When SrTiO3 (Pm-3m) is measured, the shear modulus is 116.8 GPa and the Young's modulus is 285 GPa. Within r²SCAN, cubic SrTiO3 [Pm-3m] is found to have a shear modulus μ of 122 GPa and a Young's modulus of 302 GPa. Within r²SCAN, Sc$_{15}$VFeRu$_{8}$Pt$_{7}$ [R3m] is found to have a ΔE$_{f}$ of -0.88 eV/atom. Experimentally, InAs (F-43m) has an ionisation energy of 5.3 eV (photoemission threshold). the wurtzite indium arsenide (10$\bar{1}$0) surface was studied in r2SCAN+rVV10, where its VBM depth below vacuum equals 5.10 eV. intermetallic Y$_{3}$Ir$_{2}$In$_{3}$ [P$\bar{6}$2m] was studied in r²SCAN, where its shear modulus μ equals 38 GPa and its Young's modulus equals 101 GPa.